* alpha-Ga2O3 (R-3c), +1% uniaxial strain along [0001]: AM05 me* 0.23 mₑ; vs measured: Ga2O3 (alpha (corundum, rhombohedral), R-3c): electron mass 0.316 m_e (film, along c, infrared ellipsometry)
* 2H-silicon carbide, -1.5% biaxial strain in the (0001) plane: LDA me* 0.35 mₑ; vs measured: unstrained SiC (α, wurtzite, P63mc): electron mass 0.6 m_e
* AlB5N6 (Cm, monoclinic), +1.6% biaxial strain in the (001) plane: GFN1-xTB (tight binding) me* 1.71 mₑ
* hexagonal lanthana (P-3m1, trigonal), +1% uniaxial strain along [0001]: PBE (remark: doubtful) me* 1.49 mₑ
* CdGeNP (P3m1, trigonal): LDA (remark: doubtful: the gap is so narrow that the bands may be inverted) me* 0.05 mₑ
* Y2ScInN4 (I-4m2, tetragonal), +3% biaxial strain in the (001) plane: PBE me* 0.35 mₑ
* Mg2HfGeO6 (R3): PBEsol me* 0.48 mₑ
* LiAgF2 (Cm, monoclinic): AM05 me* 0.76 mₑ
* TaNbO5 (P2/m, monoclinic), at 20 GPa: LDA me* 0.94 mₑ
* h-boron nitride, -1.2% biaxial strain in the (0001) plane: rev-vdW-DF2 me* 0.52 mₑ
* CdZnGa4O8 (F-43m): PBE me* 0.22 mₑ
* Ga3P2As (P3m1), -0.8% biaxial strain in the (0001) plane: PBE+D3 me* 0.20 mₑ
* yttria (P-42_1c, tetragonal), +2.4% biaxial strain in the (110) plane, other dimensions held: PBEsol me* 0.51 mₑ
* B5P3As2 (R3m, rhombohedral), +1% biaxial strain in the (0001) plane: PBEsol me* 0.33 mₑ
* GaBP2 (P3m1, trigonal), +1.6% biaxial strain in the (0001) plane: PBE+D3(BJ) me* 0.33 mₑ
* InGa2N3 (I-4m2, tetragonal), +2% uniaxial strain along [001], other dimensions held: LDA me* 0.08 mₑ